InGa2N3 [P-3m1], under uniaxial strain of -1% in the [11-20] direction
functional: SCAN
theoretical electronic band gap: 0.71 eV

NbSnTiS6 [Cm]
functional: r²SCAN
theoretical electronic band gap: 0.00 eV

VSeTe, free-standing 2D crystal, -1% in-plane biaxial strain
functional: GGA-PBEsol
remark: doubtful: the gap is so narrow that the bands may be crossed or inverted
theoretical electronic band gap: 0.04 eV

ZrSi3O8 [P-4m2], on the lattice of GeSi3O8
functional: r²SCAN
theoretical electronic band gap: 5.34 eV

MnNbB2 [Amm2], spin polarization neglected
functional: GGA-PBE
theoretical electronic band gap: 0.00 eV

PBr3 [P63], +1% biaxial strain in the (0001) plane
functional: r2SCAN+D3(BJ)
theoretical electronic band gap: 3.39 eV

ScAlO3 [R-3c]
functional: GGA-PBEsol
theoretical electronic band gap: 4.00 eV

V2SSe3 [P3m1]
functional: DFT-LDA
theoretical electronic band gap: 0.00 eV

Al6Ni4HfBa [P6/mmm]
functional: GGA-PBE
theoretical electronic band gap: 0.00 eV

GeBi2Se2Te2, sheet
functional: HSE06@PBE
theoretical electronic band gap: 1.00 eV

CsCl-type AlCo
functional: GGA-PBEsol
theoretical electronic band gap: 0.00 eV
experimental value: band gap 0 eV (metallic, no gap)

double perovskite InNaCs2Cl6, +1.6% (001) biaxial strain
functional: GGA-PBE
theoretical electronic band gap: 3.15 eV
experimental value: unstrained InNaCs2Cl6 (Fm-3m): optical gap 4.9 eV (powder, UV-vis absorption)

TaK3O8 [I-42m], +0.8% (001) biaxial strain
functional: SCAN
theoretical electronic band gap: 3.78 eV

Hf2SrBa3O8 [Amm2]
functional: GGA-PBEsol
theoretical electronic band gap: 3.47 eV

Zn3Au [Pm-3m]
functional: PBE+D3(BJ)
theoretical electronic band gap: 0.00 eV
experimental value: Zn3Au (primitive cubic, Pm-3n): band gap 0 eV (a metal, no gap)

Al2Cu2SSe3 [C2]
functional: DFT-LDA
theoretical electronic band gap: 1.21 eV